Computed values

| Formula | Symmetry | Case | Method | Remark | Result | experiment |
|---|---|---|---|---|---|---|
| rhombohedral RuCo3Si8 | R-3m, no. 166 | -1.2% biaxial strain in the (0001) plane | SevenNet-0 (machine-learned potential) | - | energy relative to the unstrained cell 1.247 meV/atom; mean in-plane stress, positive in tension -1.287 GPa | - |
| L12 Pt3Ga | Pm-3m | +1.5% uniaxial strain along [001] | DFT (PBE) | - | volume 15 Å³/atom | unstrained Pt3Ga (P4/mbm): volume = 14.76 Å³/atom (diffraction) |
| rhombohedral In3Ga2As5 | R3m, no. 160 | +1.6% biaxial strain in the (11-20) plane | PET-OMat-S (machine-learned potential) | - | energy relative to the unstrained cell 4.531 meV/atom; mean in-plane stress, positive in tension 1.643 GPa | - |
| hexagonal CrMoN2 | P6_3/mmc, no. 194 | P-3m1 order with 25% unlike pairs | DFT (PBE) | doubtful | volume 9 Å³/atom | - |
| orthorhombic Ga | Cmce, no. 64 | -0.5% biaxial strain in the (100) plane | DFT (PBE) | doubtful: the k-mesh, or the interpolation on it, may be too coarse | volume 20 Å³/atom | unstrained Ga (Cmce): volume = 19.59 Å³/atom (diffraction) |
| orthorhombic GeSi15 | Amm2, no. 38 | +1% biaxial strain in the (010) plane | CHGNet 0.3.0 (machine-learned potential) | - | energy relative to the unstrained cell 1.243 meV/atom; mean in-plane stress, positive in tension 0.956 GPa | - |
| cubic PtGe | F-43m, no. 216 | - | DFT (PBE) | - | density 9.982 g/cm³; mean distance to the nearest neighbour 2.436 Å; lattice constant a 5.627 Å; mean distance from the Pt site to its 4 nearest neighbours 2.436 Å | - |
| tetragonal WReO6 | P4/mmm, no. 123 | +3% uniaxial strain along [001] | DFT-LDA | - | computed band gap 0.0 eV | - |
| tetragonal InGaBi2 | P4/mmm, no. 123 | - | r2SCAN meta-GGA | - | energy of formation 0.2 eV/atom | - |
| C | - | two-dimensional crystal, -2% uniaxial strain in its plane, at right angles to a shortest lattice vector | DFT (PBEsol) | without LO-TO splitting | top optical phonon 1649 cm-1 | - |
| Si2CGe | Cm | -2.4% uniaxial strain along [100] | DFT (PBEsol) | - | volume 15 Å³/atom | - |
| cubic Cs2AuInBr6 | Fm-3m, no. 225 | - | DFT (PBE) | - | volume 35 Å³/atom | - |
| tetragonal TbFe4B4 | P4_2/n, no. 86 | - | DFT (PBE) | - | volume 10 Å³/atom | - |
| orthorhombic Gd2TiN3 | Immm, no. 71 | +2% biaxial strain in the (100) plane | SevenNet-0 (machine-learned potential) | - | volume 14 Å³/atom | - |
| MnP-type NiGe | - | - | DFT-LDA | - | volume 13 Å³/atom | volume = 13.40 Å³/atom (diffraction) |
| monoclinic SnGeSi4N8 | Pm, no. 6 | -3% biaxial strain in the (001) plane, other dimensions held | DFT (PBEsol) | doubtful | hole mass (harmonic mean over directions) 6.148 m_e | - |
| TaWS4 | - | two-dimensional crystal, -1.5% uniaxial strain in its plane, at right angles to a shortest lattice vector | DFT (PBEsol) | - | lattice constant a 3.244 Å; lattice constant b 5.529 Å; mean distance to the nearest neighbour 2.409 Å; height between the outermost atoms 3.132 Å; shortest distance from Ta to its first shell of neighbours 2.434 Å; longest distance from Ta to its first shell of neighbours 2.443 Å | - |
| cubic Na2KVF6 | Fm-3m, no. 225 | - | DFT (PBEsol) | - | density of states within about 0.2 eV of the Fermi level 0.748 states/eV per atom; spin polarisation near the Fermi level 100 %; largest spin moment on one atom 1.801 μB | - |
| trigonal Ge3P4 | P31c, no. 159 | - | HSE03 | - | computed smallest direct gap 0.491 eV | - |
| orthorhombic LaYHf2O7 | Imma, no. 74 | -1% biaxial strain in the (100) plane | SevenNet-l3i5 (machine-learned potential) | - | volume 14 Å³/atom | - |
| osbornite (TiN) | - | +3% uniaxial strain along [001] | r2SCAN meta-GGA | - | lowest optical phonon at the zone centre (negative if imaginary) 433.3 cm⁻¹ | - |
| NiCu3Al8 | C2 | - | DFT (PBE) | - | volume 15 Å³/atom | - |
| rhombohedral V2CoNiSi8 | R3m, no. 160 | +2% biaxial strain in the (0001) plane | rev-vdW-DF2 | - | volume 14 Å³/atom | - |
| orthorhombic Hf4CN3 | Cmmm, no. 65 | +1.5% uniaxial strain along [100] | DFT (PBEsol) | - | lattice constant a 6.489 Å; lattice constant b 9.021 Å; lattice constant c 3.182 Å; density 13.69 g/cm³; mean distance to the nearest neighbour 2.252 Å; shortest distance from Hf to its first shell of neighbours 2.241 Å | - |
| tetragonal WTaCuAl5 | P4/mmm, no. 123 | - | DFT (PBE) | - | volume 15 Å³/atom | - |
| orthorhombic TaNbO5 | Pmc2_1, no. 26 | -0.75% biaxial strain in the (001) plane | DFT (PBEsol) | doubtful | hole mass (harmonic mean over directions) 4.725 m_e | - |
| orthorhombic KBiHf2O6 | Pmm2, no. 25 | +1.5% uniaxial strain along [010] | HSE06@PBE | - | computed smallest direct gap 4.847 eV | - |
| MnFePtNi5 | Pmm2 | - | r2SCAN meta-GGA | doubtful: it includes the strain energy of another functional's geometry | energy of formation -0.2 eV/atom | - |
| tetragonal TiNbN2 | P4/mmm, no. 123 | +1.6% uniaxial strain along [001] | AM05 | doubtful: the k-mesh, or the interpolation on it, may be too coarse | density of states within about 0.2 eV of the Fermi level 0.469 states/eV per atom; mean Fermi velocity 7.552 10⁵ m/s | - |
| rhombohedral Cd5SeTe4 | R3m, no. 160 | - | MACE-MPA-0 (machine-learned potential) | - | volume 35 Å³/atom | - |
| InGaAlP3 | Cm | -0.8% biaxial strain in the (100) plane | DFT (PBEsol) | - | hole mass (harmonic mean over directions) 0.258 m_e; energy relative to the unstrained cell 1.461 meV/atom; mean in-plane stress, positive in tension -1.292 GPa | - |
| orthorhombic Fe3Co5 | Pmm2, no. 25 | +0.75% uniaxial strain along [001] | MACE-MPA-0 (machine-learned potential) | - | energy relative to the unstrained cell 0.439 meV/atom; uniaxial stress, positive in tension 1.615 GPa | - |